CsCN5O2 (space group Cc, #9) was studied in evGW0@PBEsol, where its theoretical minimum direct band gap equals 7.015 eV.

CsO2Cl (space group Cmcm, #63) was studied in HSE06, where its theoretical minimum direct band gap equals 4.558 eV and its hole effective mass (harmonic mean over directions) equals 2.261 mₑ.

AuCuBi2O2S2 (space group P-4m2, #115) was studied in GW (G₀W₀@r2SCAN), where its theoretical minimum direct band gap equals 1.105 eV and its median optical transition energy equals 4.610 eV.

Within evGW0@r2SCAN, ScBiO4 (space group Cmmm, #65) (-0.5% (010) biaxial strain) is found to have a theoretical minimum direct band gap of 2.228 eV and a median optical transition energy of 8.645 eV.

Within r2SCANh, C10H9BrClNO2 (space group P21, #4) (P = 8 GPa) is found to have a theoretical minimum direct band gap of 4.471 eV.

Within HSE06, zinc-blende SiSn is found to have a theoretical minimum direct band gap of 1.358 eV and a median optical transition energy of 3.799 eV.

Within GW (G₀W₀@r2SCAN), cubic KCdF3 (space group Pm-3m) (on the lattice of RbCdF3) is found to have a theoretical minimum direct band gap of 8.121 eV and a median optical transition energy of 17.39 eV.

Within DD-RSH-CAM, AlHf2NbO8 (space group I-4m2, #119) (-2.4% (001) biaxial strain) is found to have a theoretical minimum direct band gap of 5.141 eV and a median optical transition energy of 11.41 eV.

Within HSE03, HfSe3 (space group Cmcm) is found to have a theoretical minimum direct band gap of 1.037 eV.

C16H4Cl4N4 (space group P-1) (at 2 GPa) was studied in HSE06+D3, where its theoretical minimum direct band gap equals 2.341 eV.

Within r2SCANh, ZnHfO3 (space group R-3, #148) is found to have a theoretical minimum direct band gap of 5.819 eV.

Within TM, SnH3Br (space group Pmn21, #31) is found to have a theoretical minimum direct band gap of 3.866 eV.

Y2HfO5 (space group Cmcm, #63) (-1.2% (001) biaxial strain) was studied in PBE0@PBE, where its theoretical minimum direct band gap equals 6.807 eV.

C18H10Cl2Sb2 (space group P21/c, #14) was studied in LDA, where its theoretical minimum direct band gap equals 2.663 eV.

PbHgZn2Se4 (space group P3m1, #156) was studied in r²SCAN, where its theoretical minimum direct band gap equals 1.278 eV.

cubic antiperovskite Sr3SnO was studied in HSE06, where its theoretical minimum direct band gap equals 0.223 eV and its median optical transition energy equals 3.010 eV.

Within HSE06+D3, C8H2Cl4O4 (space group C2/m, #12) (P = 6 GPa) is found to have a theoretical minimum direct band gap of 4.207 eV and a hole effective mass (harmonic mean over directions) of 2.299 mₑ.

Cs2PbTe2 (space group Ibam, #72) (-1.2% (001) biaxial strain) was studied in GW (G₀W₀@r2SCAN), where its theoretical minimum direct band gap equals 2.620 eV.

Within HSE06, Sr3In4O9 (space group R32, #155) is found to have a theoretical minimum direct band gap of 3.023 eV.

Within PBEsol, Ruddlesden-Popper Ba2SnO4 (space group I4/mmm, #139) (shear strain of +3% between the [110] and [001] directions) is found to have a theoretical minimum direct band gap of 3.116 eV.

Within HSE06, Pb3STeSe (space group C2/m) (-1.2% biaxial strain in the (100) plane) is found to have a theoretical minimum direct band gap of 0.853 eV, a hole effective mass (harmonic mean over directions) of 0.135 mₑ, a strain energy per atom of 1.830 meV per atom and an average of the two in-plane principal stresses (tension taken as positive) of -0.829 GPa.

Within HSE06+D3, GeI4 (space group C2/c, #15) is found to have a theoretical minimum direct band gap of 3.019 eV.

Within r²SCAN, Ca6SiGeO2 (space group P4/mmm, #123) is found to have a theoretical minimum direct band gap of 0.211 eV. Experiment gives Ca6SiGeO2 (alloy, Pnma) a band gap of 0.84 eV (diffuse reflectance).

VAsO5 (space group P4/nmm, #129) was studied in rev-vdW-DF2, where its theoretical minimum direct band gap equals 1.884 eV.

Within HSE06, Al4Se4TeS (space group Pmm2, #25) (+3% (100) biaxial strain) is found to have a theoretical minimum direct band gap of 3.146 eV.

Within HSE06+D3, C8H9FN2O3 (space group P-1, #2) is found to have a theoretical minimum direct band gap of 4.274 eV.

Within r2SCAN+D3(BJ), As2S3 (space group Pnma) is found to have a theoretical minimum direct band gap of 1.391 eV. In experiments on As2S3 (phase not stated), the smallest direct gap is 2.9 eV (single crystal, optical absorption and reflectivity).

ScPO4 (space group P6222, #180) (lattice parameters set to AlPO4 values) was studied in evGW@r2SCAN, where its theoretical minimum direct band gap equals 8.765 eV.

LiTaSe3 (space group R3c) was studied in GW (G₀W₀@r2SCAN), where its theoretical minimum direct band gap equals 1.274 eV.

Sn2CdO2I2 (space group C2/m, #12) was studied in DSH, where its theoretical minimum direct band gap equals 2.883 eV.

CrF6 (space group R-3, #148) (-0.75% (11-20) biaxial strain) was studied in HSE06, where its theoretical minimum direct band gap equals 3.450 eV.

Within HSE06, Ag4Ga4S6TeSe (space group P1) is found to have a theoretical minimum direct band gap of 1.926 eV.